Relaxed structures from a DFT study of interstitial B in Sb2Se3 (Pnma)

They can include metastable forms and reference structures, such as a clean host or a free molecule. Learned potentials proposed many of the starting structures, and made any amorphous part.

A periodic cell (BSb48Se72, charge +1), relaxed in r2SCAN+rVV10:
121
Lattice="0 11.9659 11.609 0 11.9659 -11.609 -12.0115 0 11.609" pbc="T T T"
Se -0.653 11.247 -6.98
Se -0.652 14.685 -6.982
B -0.856 12.97 -5.798
Sb -1.744 9.005 -5.243
Sb -2.959 12.972 -4.846
Sb -6.358 10.972 -3.829
Se -2.516 6.973 -3.504
Se -2.591 10.855 -3.281
Se -2.59 15.084 -3.276
Se -8.522 10.979 -2.253
Sb -0.347 2.979 -1.975
Sb -0.323 6.963 -1.963
Sb -0.314 18.967 -1.96
Sb -0.268 10.982 -1.877
Sb -0.262 14.952 -1.87
Se -5.369 8.996 -1.495
Se -5.349 12.967 -1.476
Se -5.376 16.938 -1.506
Se -1.516 4.971 -0.597
Se -1.472 8.963 -0.58
Se -1.467 16.969 -0.576
Se -1.515 20.958 -0.598
Se -1.484 12.97 -0.54
Sb -7.742 8.989 -0.437
Sb -7.731 12.96 -0.438
Sb -4.252 7.015 0.447
Sb -4.256 18.933 0.441
Sb -4.253 10.983 0.452
Sb -4.255 14.962 0.451
Se -10.426 10.993 0.646
Se -6.638 7.016 1.489
Se -6.63 10.98 1.509
Se -6.635 14.958 1.499
Sb -11.594 12.968 1.995
Se -3.489 5.022 2.256
Se -3.467 8.991 2.269
Se -3.468 12.976 2.263
Se -3.465 16.955 2.264
Se -3.491 20.916 2.25
Se -9.55 9.053 3.625
Se -9.448 12.965 3.634
Se -9.551 16.879 3.62
Sb -5.673 5.069 3.79
Sb -5.631 9.005 3.846
Sb -5.635 12.976 3.831
Sb -5.628 16.943 3.84
Sb -5.675 20.876 3.785
Se -0.627 10.957 4.329
Se -0.628 14.972 4.328
Se -0.661 6.92 4.367
Se -0.663 19.014 4.371
Se -4.516 3.051 5.148
Se -4.518 22.885 5.145
Se -4.462 6.999 5.2
Se -4.447 10.988 5.198
Se -4.448 14.96 5.199
Se -4.459 18.941 5.196
Sb -10.279 7.012 5.407
Sb -10.28 18.915 5.408
Sb -10.163 10.999 5.51
Sb -10.159 14.933 5.497
Sb -1.731 8.967 6.263
Sb -1.735 12.963 6.273
Sb -1.734 16.962 6.265
Se -7.538 0.996 6.416
Se -7.538 4.991 6.433
Sb -1.741 4.969 6.377
Se -7.54 20.937 6.43
Se -7.524 8.986 6.45
Se -7.501 12.972 6.456
Se -7.527 16.951 6.452
Se -11.362 4.988 7.318
Se -11.435 12.968 7.268
Se -11.356 8.994 7.386
Se -11.349 16.941 7.384
Sb -6.359 2.985 7.782
Sb -6.358 6.968 7.805
Sb -6.339 10.964 7.825
Sb -6.338 14.969 7.824
Sb -6.36 18.959 7.803
Se -2.516 6.997 8.114
Se -2.516 10.973 8.078
Se -2.518 14.954 8.077
Se -8.525 2.977 9.357
Se -8.537 6.983 9.371
Se -8.525 10.977 9.374
Se -8.52 14.961 9.379
Se -8.532 18.954 9.376
Sb -0.346 10.983 9.635
Se -5.366 8.975 10.133
Se -5.364 12.97 10.142
Se -5.365 16.965 10.137
Se -1.518 12.964 11.014
Sb -7.748 4.972 11.164
Sb -7.747 8.967 11.177
Sb -7.743 12.964 11.191
Sb -7.744 16.964 11.183
Sb -4.26 10.972 12.073
Sb -4.261 14.977 12.076
Se -10.432 2.975 12.252
Se -10.486 6.923 12.305
Se -10.47 10.946 12.3
Se -10.473 14.989 12.302
Se -10.481 19.016 12.311
Se -6.643 6.957 13.087
Se -6.643 10.964 13.125
Se -6.645 14.973 13.127
Sb -11.668 4.949 13.574
Sb -11.664 20.991 13.578
Sb -11.675 8.956 13.664
Sb -11.65 12.966 13.655
Sb -11.673 16.985 13.669
Se -3.482 12.971 13.885
Se -9.492 8.932 15.201
Se -9.464 12.967 15.192
Se -9.487 16.999 15.202
Sb -5.685 12.971 15.402
Sb -10.251 10.961 16.995
Sb -10.254 14.969 17
Se -11.359 8.977 18.926
Se -11.356 12.965 18.919

A periodic cell (BSb48Se72, charge -1), relaxed in r2SCAN+rVV10:
121
Lattice="0 11.9659 11.609 0 11.9659 -11.609 -12.0115 0 11.609" pbc="T T T"
Se -0.686 11.314 -6.832
Se -0.662 14.664 -6.745
B -0.872 12.965 -5.562
Sb -1.708 9.021 -5.18
Sb -3.004 12.973 -4.7
Sb -6.326 10.952 -3.839
Se -2.484 6.953 -3.44
Se -2.627 10.853 -3.168
Se -2.66 15.069 -3.145
Se -8.497 10.986 -2.272
Sb -0.241 3.02 -2.218
Sb -0.233 11.079 -2.001
Sb -0.283 18.901 -2.016
Sb -0.185 7.06 -1.866
Sb -0.292 14.944 -1.883
Se -5.378 9.004 -1.48
Se -5.351 12.98 -1.462
Se -5.361 16.939 -1.498
Se -1.535 4.906 -0.689
Se -1.485 8.932 -0.554
Se -1.523 21.019 -0.584
Se -1.448 12.955 -0.461
Se -1.469 17.014 -0.525
Sb -7.799 9.053 -0.419
Sb -7.735 12.982 -0.428
Sb -4.265 7.09 0.439
Sb -4.267 18.891 0.436
Se -10.435 10.889 0.496
Sb -4.269 11.027 0.46
Sb -4.249 14.958 0.464
Se -6.64 7.037 1.521
Se -6.669 10.999 1.5
Se -6.659 14.967 1.479
Sb -0.195 1.528 1.629
Sb -0.174 4.511 1.62
Se -3.475 5.048 2.264
Se -3.482 9.023 2.275
Se -3.522 12.988 2.289
Se -3.509 16.95 2.286
Se -3.501 20.888 2.254
Se -9.688 16.825 3.549
Se -9.584 9.155 3.586
Se -9.526 13.015 3.554
Sb -5.675 5.072 3.811
Sb -5.679 20.875 3.81
Sb -5.638 9.018 3.87
Sb -5.687 12.985 3.921
Sb -5.663 16.946 3.916
Se -0.602 15.001 4.315
Se -0.637 10.937 4.363
Se -0.672 19.084 4.443
Se -0.733 6.857 4.488
Se -4.498 3.056 5.143
Se -4.499 22.865 5.146
Se -4.438 7.027 5.197
Se -4.446 11.007 5.221
Se -4.442 14.966 5.221
Se -4.455 18.926 5.222
Sb -10.04 14.927 5.313
Sb -10.279 18.822 5.324
Sb -10.248 7.128 5.353
Sb -10.115 11.105 5.353
Sb -1.714 8.927 6.32
Sb -1.714 12.885 6.27
Sb -1.724 17.052 6.298
Se -7.509 0.99 6.414
Se -7.503 5.016 6.435
Sb -1.734 4.957 6.416
Se -7.519 20.924 6.449
Se -7.488 9.002 6.472
Se -7.462 12.978 6.511
Se -7.501 16.954 6.495
Se -11.336 5 7.331
Se -11.354 9.018 7.502
Se -11.482 12.963 7.545
Se -11.415 16.96 7.576
Sb -6.314 2.986 7.741
Sb -6.299 6.997 7.798
Sb -6.308 10.973 7.895
Sb -6.323 14.977 7.888
Sb -6.337 18.956 7.868
Se -2.47 11.021 8.124
Se -2.501 14.966 8.051
Se -2.532 7.039 8.184
Se -8.487 2.986 9.313
Se -8.491 6.988 9.341
Se -8.526 10.99 9.393
Se -8.515 14.969 9.424
Se -8.543 18.943 9.389
Sb -0.202 10.934 9.715
Se -5.369 8.971 10.15
Se -5.364 12.964 10.16
Se -5.363 16.978 10.159
Se -1.526 13.05 10.916
Sb -7.738 4.956 11.165
Sb -7.808 8.89 11.198
Sb -7.742 12.944 11.205
Sb -7.738 16.999 11.211
Se -10.365 3.004 12.092
Se -10.418 7.11 12.138
Sb -4.281 10.9 12.063
Sb -4.234 14.988 12.139
Se -10.422 10.992 12.344
Se -10.453 19.007 12.334
Se -10.44 15.011 12.383
Se -6.67 6.946 13.08
Se -6.64 10.955 13.176
Se -6.623 14.979 13.187
Sb -11.759 21.06 13.343
Sb -11.702 8.928 13.419
Sb -11.658 12.976 13.68
Sb -11.674 17.001 13.67
Se -3.463 12.956 13.887
Se -9.536 8.832 15.188
Se -9.451 12.938 15.219
Se -9.491 17.083 15.234
Sb -5.676 12.961 15.393
Sb -10.239 10.866 16.937
Sb -10.262 14.966 17.013
Se -11.325 12.986 18.914
Se -11.347 8.968 18.978

A periodic cell (BSb48Se72, atomic moments summing to 0.5 μB), relaxed in r2SCAN+rVV10:
121
Lattice="0 11.9659 11.609 0 11.9659 -11.609 -12.0115 0 11.609" pbc="T T T"
Se -0.63 10.982 -7.316
Se -0.627 14.983 -7.312
Sb -1.714 8.968 -5.431
Sb -1.718 12.986 -5.354
Sb -6.261 10.908 -3.765
Se -2.523 6.959 -3.606
Se -2.492 10.94 -3.606
Se -2.493 15.021 -3.602
Se -8.491 10.935 -2.268
Sb -0.342 6.92 -2.053
Sb -0.276 10.859 -2.051
Sb -0.325 2.994 -2.021
Sb -0.276 15.101 -2.035
Sb -0.333 19.036 -2.043
Se -5.371 8.9 -1.479
Se -5.386 12.953 -1.504
Se -5.38 16.989 -1.493
Se -1.773 12.982 -0.91
Se -1.526 4.964 -0.652
Se -1.532 8.943 -0.691
Se -1.532 17.025 -0.687
Se -1.529 20.993 -0.653
Sb -7.778 12.937 -0.45
Sb -7.753 8.966 -0.412
Sb -4.307 14.995 0.344
Sb -4.291 10.905 0.356
Sb -4.232 6.959 0.512
Sb -4.237 18.939 0.517
Se -10.466 10.993 0.616
B -1.645 12.978 1.038
Se -6.659 14.948 1.445
Se -6.639 6.944 1.5
Se -6.644 10.957 1.461
Sb -11.671 12.985 1.943
Se -3.336 12.956 2.042
Se -3.478 8.958 2.236
Se -3.478 16.951 2.235
Se -3.47 4.954 2.291
Se -3.477 20.943 2.288
Se -9.466 8.981 3.536
Se -9.463 16.983 3.536
Se -9.502 12.983 3.551
Sb -5.677 8.991 3.804
Sb -5.674 16.922 3.806
Sb -5.67 4.984 3.876
Sb -5.674 20.916 3.88
Se -0.535 11.034 4.216
Se -0.54 14.932 4.217
Se -0.619 7.023 4.274
Sb -6.017 12.961 4.316
Se -0.615 18.933 4.28
Se -4.444 11.012 5.106
Se -4.44 14.909 5.111
Se -4.446 2.996 5.192
Se -4.465 7 5.158
Se -4.46 18.903 5.158
Se -4.444 22.889 5.193
Sb -10.242 6.948 5.317
Sb -10.259 10.979 5.345
Sb -10.247 19.028 5.314
Sb -10.257 15.002 5.351
Sb -1.716 5.03 6.183
Sb -1.698 9.017 6.229
Sb -1.638 12.979 6.197
Sb -1.699 16.944 6.235
Se -7.519 4.946 6.414
Se -7.499 8.981 6.439
Se -7.494 16.92 6.439
Se -7.521 20.943 6.423
Se -7.401 0.974 6.516
Se -7.534 12.955 6.52
Se -11.347 4.991 7.287
Se -11.351 8.947 7.276
Se -11.342 12.983 7.298
Se -11.351 17.013 7.273
Sb -6.265 3.011 7.849
Sb -6.372 6.959 7.782
Sb -6.369 18.929 7.791
Se -2.509 7.042 8.002
Sb -6.29 10.855 7.971
Se -2.49 11.013 8.023
Se -2.494 14.941 8.024
Sb -6.292 15.034 7.972
Se -8.493 2.979 9.34
Se -8.551 6.959 9.326
Se -8.54 18.936 9.341
Se -8.531 10.974 9.352
Se -8.534 14.929 9.353
Sb -0.326 11.001 9.594
Se -5.399 8.974 10.046
Se -5.381 12.948 10.133
Se -5.399 16.92 10.061
Se -1.512 12.982 10.972
Sb -7.776 8.935 11.144
Sb -7.762 4.955 11.183
Sb -7.778 16.934 11.153
Sb -7.742 12.935 11.254
Se -10.562 11.003 12.112
Sb -4.249 10.984 12.118
Sb -4.248 14.916 12.126
Se -10.571 14.964 12.11
Se -10.459 3.001 12.222
Se -10.46 6.981 12.194
Se -10.463 18.983 12.193
Se -6.653 6.987 13.092
Se -6.668 10.952 13.094
Se -6.664 14.94 13.108
Sb -11.653 9.025 13.482
Sb -11.658 16.945 13.483
Sb -11.633 5.012 13.573
Sb -11.64 20.953 13.575
Sb -11.722 12.985 13.728
Se -3.511 12.943 13.892
Se -9.449 9.012 15.061
Se -9.453 16.947 15.058
Se -9.046 12.993 15.262
Sb -5.755 12.951 15.585
Sb -10.104 11.052 16.845
Sb -10.107 14.924 16.846
Se -11.345 9.007 18.89
Se -11.284 12.978 18.87

A periodic cell (BSb48Se72, charge +2, atomic moments summing to 0.5 μB), relaxed in r2SCAN+rVV10:
121
Lattice="0 11.9659 11.609 0 11.9659 -11.609 -12.0115 0 11.609" pbc="T T T"
Se -0.553 11.014 -7.384
Se -0.645 14.973 -7.243
Sb -1.771 8.958 -5.282
Sb -1.758 12.979 -5.343
Sb -6.367 10.975 -3.776
Se -2.498 14.971 -3.562
Se -2.446 7.05 -3.514
Se -2.472 10.959 -3.526
Sb -0.333 3.006 -2.196
Se -8.559 10.937 -2.242
Sb -0.319 14.971 -1.958
Sb -0.3 10.97 -1.89
Sb -0.305 18.971 -1.897
Sb -0.278 7.005 -1.83
Se -5.353 8.984 -1.476
Se -5.399 12.992 -1.468
Se -5.391 16.934 -1.472
Se -1.439 4.999 -0.614
Se -1.53 9.01 -0.567
Se -1.556 12.98 -0.643
Se -1.557 16.96 -0.646
Se -1.532 20.941 -0.572
Sb -7.732 8.96 -0.428
Sb -7.779 12.947 -0.446
Sb -4.293 10.983 0.434
Sb -4.289 18.951 0.434
Sb -4.232 7 0.475
Sb -3.951 14.97 0.451
Se -10.498 10.926 0.705
Se -6.614 6.991 1.524
Se -6.659 10.986 1.505
Se -7.057 14.967 1.685
Sb -11.715 12.884 2.104
Se -3.43 5.012 2.27
Se -3.461 9.017 2.272
Se -3.507 12.999 2.267
B -9.009 14.974 2.339
Se -3.496 16.932 2.27
Se -3.462 20.916 2.269
Se -9.394 13.222 3.431
Se -9.39 16.722 3.432
Se -9.468 8.915 3.546
Sb -5.596 5.009 3.844
Sb -5.626 8.994 3.832
Sb -5.624 20.946 3.833
Sb -5.692 12.989 3.851
Sb -5.686 16.953 3.852
Se -0.548 6.967 4.236
Se -0.623 11.029 4.322
Se -0.618 18.914 4.31
Se -0.647 14.978 4.366
Se -4.438 2.999 5.208
Se -4.446 7.015 5.213
Se -4.452 10.997 5.189
Se -4.477 14.968 5.194
Se -4.45 18.94 5.191
Se -4.448 22.923 5.211
Sb -10.2 6.903 5.272
Sb -10.3 10.748 5.495
Sb -10.292 19.194 5.502
Sb -10.338 14.969 5.569
Sb -1.723 12.956 6.199
Sb -1.721 16.994 6.202
Sb -1.756 4.999 6.266
Sb -1.774 9.019 6.328
Se -7.53 0.989 6.437
Se -7.527 5.003 6.436
Se -7.531 9.005 6.44
Se -7.537 12.985 6.447
Se -7.534 16.946 6.444
Se -7.529 20.921 6.44
Se -11.286 8.982 7.232
Se -11.369 4.995 7.322
Se -11.352 12.952 7.296
Se -11.356 16.993 7.306
Sb -6.383 2.993 7.819
Sb -6.364 6.98 7.831
Sb -6.34 10.984 7.786
Sb -6.329 14.963 7.79
Sb -6.339 18.936 7.79
Se -2.536 14.978 8.041
Se -2.479 7.016 8.086
Se -2.443 10.936 8.091
Se -8.559 2.999 9.356
Se -8.557 7.022 9.361
Se -8.503 11 9.372
Se -8.496 14.966 9.372
Se -8.501 18.926 9.374
Sb -0.279 10.977 9.778
Se -5.347 8.981 10.134
Se -5.309 12.972 10.144
Se -5.311 16.96 10.146
Se -1.445 12.987 10.99
Sb -7.771 5.008 11.16
Sb -7.727 8.993 11.178
Sb -7.698 12.974 11.179
Sb -7.699 16.948 11.181
Sb -4.229 10.972 12.085
Sb -4.219 14.965 12.064
Se -10.483 11.026 12.238
Se -10.473 14.971 12.202
Se -10.482 18.922 12.24
Se -10.502 7.057 12.313
Se -10.379 3.009 12.383
Se -6.657 6.981 13.111
Se -6.613 10.976 13.13
Se -6.586 14.968 13.133
Sb -11.687 9.059 13.63
Sb -11.676 13.012 13.579
Sb -11.681 16.94 13.572
Sb -11.694 20.894 13.625
Sb -11.711 5.1 13.717
Se -3.427 12.956 13.885
Se -9.474 13.041 15.125
Se -9.483 16.907 15.122
Se -9.472 9.071 15.172
Sb -5.601 12.966 15.45
Sb -10.202 11.091 16.891
Sb -10.255 14.977 17.025
Se -11.292 8.998 18.842
Se -11.375 12.991 18.942

A periodic cell (BSb24Se36, charge +3), relaxed in r2SCAN+rVV10 with forces of up to 0.12 eV/Å left:
61
Lattice="0 0 -11.609 0 -11.9659 0 -12.0115 0 0" pbc="T T T"
Sb -4.213 -4.965 -11.268
Sb -4.224 -8.944 -11.242
Sb -4.118 -0.974 -11.106
Se -10.469 -8.962 -11.011
Se -10.472 -4.971 -11.005
Se -10.439 -0.986 -11.008
Se -6.734 -1.003 -10.262
Se -6.629 -8.966 -10.103
Se -6.622 -4.947 -10.126
Sb -11.641 -10.941 -9.66
Sb -11.648 -6.959 -9.655
Sb -11.636 -2.982 -9.63
Se -3.548 -10.977 -9.351
Se -3.451 -6.958 -9.402
Se -3.536 -2.947 -9.358
Se -9.491 -6.942 -8.072
Se -9.497 -10.935 -8.043
Sb -5.625 -6.944 -7.969
Se -9.488 -2.944 -8.036
Sb -5.709 -10.94 -7.652
Sb -5.686 -2.924 -7.652
Se -0.673 -8.913 -7.313
Se -0.655 -4.931 -7.312
Se -0.66 -0.945 -7.282
Se -4.552 -8.915 -6.426
Se -4.521 -4.943 -6.43
Se -4.434 -0.94 -6.393
Sb -10.303 -8.953 -6.3
Sb -10.292 -4.936 -6.285
Sb -10.308 -0.954 -6.225
Sb -1.74 -10.906 -5.382
Sb -1.767 -6.913 -5.366
Sb -1.743 -2.908 -5.366
Se -7.51 -11.029 -5.158
Se -7.506 -2.959 -5.174
Se -7.599 -7.024 -5.08
Se -11.388 -10.909 -4.307
Se -11.416 -6.922 -4.294
Se -11.388 -2.95 -4.302
Sb -6.251 -4.869 -3.865
Sb -6.264 -9.135 -3.8
Sb -6.272 -1.012 -3.812
Se -2.553 -8.91 -3.568
Se -2.557 -4.921 -3.563
Se -2.516 -0.928 -3.558
B -8.497 -6.982 -3.321
Se -8.65 -5.239 -2.472
Se -8.64 -8.716 -2.426
Se -8.51 -0.998 -2.265
Sb -0.403 -8.893 -1.991
Sb -0.403 -4.899 -1.988
Sb -0.362 -0.919 -2.005
Se -5.402 -10.915 -1.568
Se -5.384 -3.042 -1.59
Se -5.376 -6.962 -1.432
Se -1.544 -10.9 -0.604
Se -1.562 -6.892 -0.605
Se -1.547 -2.878 -0.596
Sb -7.716 -11.129 -0.379
Sb -7.692 -2.861 -0.38
Sb -7.656 -6.965 -0.127

A periodic cell (BSb24Se36, charge +3), relaxed in r2SCAN+rVV10 with forces of up to 0.11 eV/Å left:
61
Lattice="0 0 -11.609 0 -11.9659 0 -12.0115 0 0" pbc="T T T"
Sb -4.283 -8.929 -11.174
Sb -4.313 -4.922 -11.164
Sb -4.377 -0.913 -11.111
Se -10.523 -8.949 -11.038
Se -10.29 -1.022 -10.958
Se -10.515 -5.009 -10.911
Se -6.676 -8.984 -10.16
Se -6.724 -4.999 -10.157
B -8.696 -0.259 -9.987
Se -6.925 -1.229 -9.928
Sb -11.656 -10.914 -9.61
Sb -11.725 -7.009 -9.594
Se -3.533 -10.979 -9.38
Se -3.494 -6.963 -9.37
Sb -11.682 -3.056 -9.404
Se -3.621 -2.944 -9.36
Se -9.174 -11.056 -8.496
Se -9.493 -6.991 -8.088
Se -9.437 -2.991 -8.028
Sb -5.652 -6.966 -7.809
Sb -5.681 -10.967 -7.657
Sb -5.707 -3.03 -7.567
Se -0.525 -9.05 -7.395
Se -0.558 -4.946 -7.395
Se -0.569 -0.948 -7.342
Se -4.473 -8.945 -6.418
Se -4.458 -5.021 -6.374
Se -4.45 -0.997 -6.388
Sb -10.164 -4.985 -6.321
Sb -10.274 -8.768 -6.118
Sb -10.274 -1.077 -6.138
Sb -1.708 -10.908 -5.384
Sb -1.704 -2.969 -5.428
Sb -1.765 -6.951 -5.255
Se -7.527 -11.006 -5.241
Se -7.577 -7.049 -5.181
Se -7.552 -3.022 -5.134
Se -11.269 -6.975 -4.411
Se -11.275 -2.943 -4.422
Se -11.36 -10.955 -4.293
Sb -6.351 -9.009 -3.881
Sb -6.383 -5.042 -3.767
Sb -6.379 -0.994 -3.787
Se -2.334 -4.949 -3.576
Se -2.487 -1 -3.611
Se -2.474 -8.934 -3.549
Se -8.597 -8.967 -2.33
Se -8.617 -5.046 -2.309
Se -8.607 -0.954 -2.3
Sb -0.338 -0.916 -2.126
Sb -0.286 -8.917 -1.888
Sb -0.211 -4.894 -1.704
Se -5.431 -10.984 -1.482
Se -5.395 -6.984 -1.534
Se -5.439 -2.997 -1.538
Se -1.491 -10.945 -0.647
Sb -7.856 -10.838 -0.608
Se -1.561 -6.882 -0.626
Sb -7.85 -3.084 -0.579
Se -1.474 -2.874 -0.584
Sb -7.729 -6.963 -0.383

A periodic cell (BSb24Se36, charge +1), relaxed in r2SCAN+rVV10:
61
Lattice="0 0 -11.609 0 -11.9659 0 -12.0115 0 0" pbc="T T T"
Sb -4.227 -8.827 -11.164
Sb -4.306 -4.843 -11.157
Sb -4.274 -0.826 -11.22
Se -10.459 -1.321 -10.961
Se -10.466 -9.194 -10.949
Se -10.521 -4.774 -10.931
Se -6.649 -0.87 -10.157
Se -6.622 -8.868 -10.132
Se -6.669 -4.874 -10.091
Sb -0.89 -3.899 -9.933
B -10.77 -2.998 -9.828
Sb -11.653 -11.217 -9.627
Sb -11.621 -7.229 -9.527
Se -3.44 -10.85 -9.377
Se -3.462 -6.87 -9.364
Se -3.566 -2.807 -9.358
Se -9.581 -3.024 -8.195
Se -9.467 -11.099 -8.078
Se -9.424 -7.041 -8.091
Sb -5.615 -10.836 -7.802
Sb -5.641 -6.856 -7.803
Sb -5.751 -2.858 -7.63
Se -0.579 -9.037 -7.422
Se -0.656 -5.096 -7.28
Se -0.694 -1.079 -7.301
Se -4.459 -8.839 -6.436
Se -4.472 -4.837 -6.434
Se -4.471 -0.855 -6.401
Sb -10.222 -9.107 -6.29
Sb -10.244 -5.041 -6.344
Sb -10.305 -1.083 -6.294
Sb -1.714 -11.104 -5.405
Sb -1.739 -3.058 -5.402
Sb -1.754 -7.128 -5.324
Se -7.547 -10.892 -5.193
Se -7.56 -6.916 -5.202
Se -7.555 -2.924 -5.21
Se -11.312 -11.019 -4.404
Se -11.34 -7.037 -4.355
Se -11.374 -3.072 -4.341
Sb -6.383 -8.897 -3.843
Sb -6.42 -4.93 -3.807
Sb -6.377 -0.901 -3.798
Se -2.519 -5.086 -3.592
Se -2.446 -1.025 -3.573
Se -2.447 -9.061 -3.527
Se -8.54 -8.86 -2.258
Se -8.558 -0.901 -2.273
Sb -0.299 -5.047 -2.17
Se -8.584 -4.875 -2.25
Sb -0.26 -9.011 -1.971
Sb -0.254 -0.979 -1.997
Se -5.364 -10.859 -1.542
Se -5.381 -6.852 -1.492
Se -5.347 -2.885 -1.54
Se -1.607 -2.992 -0.835
Se -1.466 -11.01 -0.619
Se -1.373 -6.997 -0.633
Sb -7.728 -2.855 -0.467
Sb -7.737 -10.864 -0.449
Sb -7.755 -6.884 -0.432

A periodic cell (BSb24Se36, charge -1), relaxed in r2SCAN+rVV10:
61
Lattice="0 0 -11.609 0 -11.9659 0 -12.0115 0 0" pbc="T T T"
Se -10.422 -8.733 -11.415
Sb -4.234 -5.009 -11.19
Sb -4.236 -1.061 -11.215
Sb -4.225 -9.017 -11.138
Se -10.378 -4.843 -11.097
Se -10.35 -0.952 -11.098
B -0.089 -9.721 -10.855
Se -6.62 -9.027 -10.107
Se -6.634 -5.034 -10.142
Se -6.599 -1.045 -10.128
Sb -0.422 -7.61 -10.002
Sb -11.598 -2.948 -9.902
Sb -11.841 -11.44 -9.459
Se -3.414 -11.012 -9.382
Se -3.471 -7.012 -9.357
Se -3.416 -3.027 -9.386
Se -9.638 -10.952 -8.099
Se -9.571 -6.925 -8.115
Se -9.49 -2.881 -8.071
Sb -5.597 -10.995 -7.819
Sb -5.577 -2.998 -7.791
Sb -5.697 -6.991 -7.686
Se -0.694 -9.003 -7.184
Se -0.69 -4.814 -7.188
Se -0.74 -1.056 -6.947
Se -4.415 -8.981 -6.474
Sb -10.205 -4.977 -6.452
Se -4.385 -1.004 -6.451
Sb -10.249 -8.819 -6.352
Se -4.393 -4.997 -6.445
Sb -10.276 -0.993 -6.187
Sb -1.725 -6.819 -5.378
Sb -1.773 -10.939 -5.289
Se -7.478 -11.061 -5.232
Se -7.414 -7.062 -5.198
Se -7.455 -3.087 -5.191
Sb -1.737 -2.968 -5.189
Se -11.311 -6.885 -4.386
Se -11.394 -10.893 -4.203
Se -11.362 -2.896 -4.101
Sb -6.253 -9.082 -3.868
Sb -6.225 -5.036 -3.804
Sb -6.32 -1.078 -3.833
Se -2.546 -8.839 -3.576
Se -2.42 -5.003 -3.406
Se -2.526 -0.866 -3.349
Se -8.445 -9.031 -2.333
Sb -0.238 -8.762 -2.32
Se -8.452 -5.06 -2.305
Se -8.502 -1.036 -2.29
Sb -0.207 -0.9 -2.092
Sb -0.131 -4.857 -1.849
Se -5.31 -11.029 -1.519
Se -5.299 -7.028 -1.547
Se -5.332 -3.036 -1.523
Se -1.558 -6.867 -0.716
Se -1.348 -10.592 -0.618
Se -1.425 -2.904 -0.615
Sb -7.708 -11.036 -0.478
Sb -7.678 -7.051 -0.5
Sb -7.784 -3.129 -0.444

A periodic cell (BSb24Se36, charge +3), relaxed in r2SCAN+rVV10:
61
Lattice="0 0 -11.609 0 -11.9659 0 -12.0115 0 0" pbc="T T T"
Sb -3.82 -8.921 -11.384
Sb -4.255 -4.948 -11.128
Sb -4.251 -0.956 -11.129
Se -10.491 -5.03 -10.9
Se -10.469 -1.055 -10.916
Se -10.358 -9.029 -10.816
Se -6.636 -4.968 -10.084
Se -6.631 -1.004 -10.079
Se -7.043 -8.988 -9.839
Sb -11.698 -3.03 -9.589
Sb -11.71 -11.073 -9.54
Sb -11.743 -6.954 -9.509
Se -3.557 -10.827 -9.402
Se -3.551 -7.075 -9.405
Se -3.419 -2.981 -9.32
B -9.002 -8.992 -9.241
Se -9.425 -10.755 -8.151
Se -9.43 -7.246 -8.164
Se -9.484 -3.006 -8.024
Sb -5.578 -2.97 -7.776
Sb -5.695 -10.922 -7.728
Sb -5.696 -6.976 -7.698
Se -0.559 -5.063 -7.34
Se -0.58 -0.951 -7.317
Se -0.646 -8.985 -7.216
Se -4.488 -8.95 -6.374
Se -4.425 -4.982 -6.403
Se -4.443 -0.956 -6.405
Sb -10.281 -1.123 -6.162
Sb -10.272 -4.866 -6.148
Sb -10.321 -8.992 -6.032
Sb -1.745 -10.98 -5.402
Sb -1.743 -6.968 -5.401
Se -7.535 -11.003 -5.169
Se -7.528 -7.014 -5.188
Sb -1.825 -2.979 -5.25
Se -7.491 -3.018 -5.137
Se -11.248 -3.003 -4.406
Se -11.36 -10.999 -4.304
Se -11.353 -6.961 -4.313
Sb -6.372 -9.002 -3.814
Sb -6.343 -5.019 -3.806
Sb -6.324 -1.011 -3.818
Se -2.482 -8.968 -3.568
Se -2.388 -4.941 -3.516
Se -2.386 -1.036 -3.512
Se -8.535 -8.968 -2.227
Sb -0.28 -8.942 -2.169
Se -8.513 -5.013 -2.225
Se -8.491 -0.968 -2.235
Sb -0.243 -4.93 -1.814
Sb -0.217 -1.002 -1.809
Se -5.334 -2.989 -1.489
Se -5.316 -10.875 -1.361
Se -5.341 -7.064 -1.353
Se -1.382 -10.905 -0.613
Se -1.438 -6.982 -0.636
Se -1.517 -2.955 -0.548
Sb -7.742 -10.984 -0.417
Sb -7.76 -6.982 -0.399
Sb -7.696 -3.002 -0.407

A periodic cell (BSb24Se36, charge +3), relaxed in HSE06:
61
Lattice="0 0 -11.609 0 -11.9659 0 -12.0115 0 0" pbc="T T T"
Sb -4.325 -8.96 -11.388
Sb -4.287 -4.853 -11.269
Sb -4.28 -1.12 -11.275
Se -10.502 -9.005 -11.005
Se -10.46 -5.038 -10.972
Se -10.435 -1.002 -10.982
Se -6.629 -8.966 -10.203
Se -6.558 -5.029 -10.091
Se -6.534 -0.912 -10.06
Sb -11.691 -10.976 -9.695
Sb -11.709 -7.034 -9.671
Sb -11.578 -3.015 -9.626
Se -3.476 -2.984 -9.424
Se -3.39 -10.7 -9.25
Se -3.385 -7.205 -9.275
B -2.985 -8.958 -8.167
Se -9.477 -3.012 -8.057
Se -9.601 -10.884 -7.983
Se -9.63 -7.13 -7.983
Sb -5.665 -11.014 -7.906
Sb -5.641 -6.86 -7.885
Sb -5.635 -2.952 -7.833
Se -1.037 -8.96 -7.555
Se -0.608 -4.974 -7.309
Se -0.612 -1.009 -7.311
Se -4.337 -8.92 -6.612
Se -4.471 -4.927 -6.494
Se -4.485 -0.97 -6.504
Sb -10.269 -5.032 -6.268
Sb -10.271 -1.043 -6.272
Sb -9.871 -9.036 -6.032
Sb -1.736 -10.953 -5.433
Sb -1.73 -6.958 -5.413
Sb -1.669 -2.974 -5.422
Se -7.449 -10.953 -5.172
Se -7.403 -7.04 -5.195
Se -7.512 -3.023 -5.244
Se -11.349 -10.877 -4.481
Se -11.337 -7.091 -4.475
Se -11.345 -3 -4.353
Sb -6.288 -4.994 -3.977
Sb -6.318 -1.035 -3.966
Sb -6.355 -9.002 -3.638
Se -2.479 -8.968 -3.621
Se -2.434 -4.995 -3.612
Se -2.446 -0.956 -3.626
Se -8.402 -4.942 -2.262
Se -8.409 -1.039 -2.256
Se -8.512 -8.976 -2.197
Sb -0.379 -8.95 -2.005
Sb -0.334 -4.979 -2.012
Sb -0.347 -0.959 -2.023
Se -5.37 -10.985 -1.49
Se -5.378 -6.956 -1.494
Se -5.26 -2.978 -1.387
Se -1.525 -6.952 -0.665
Se -1.479 -2.958 -0.694
Se -1.514 -10.937 -0.648
Sb -7.812 -3.005 -0.548
Sb -7.735 -10.971 -0.386
Sb -7.734 -6.976 -0.383
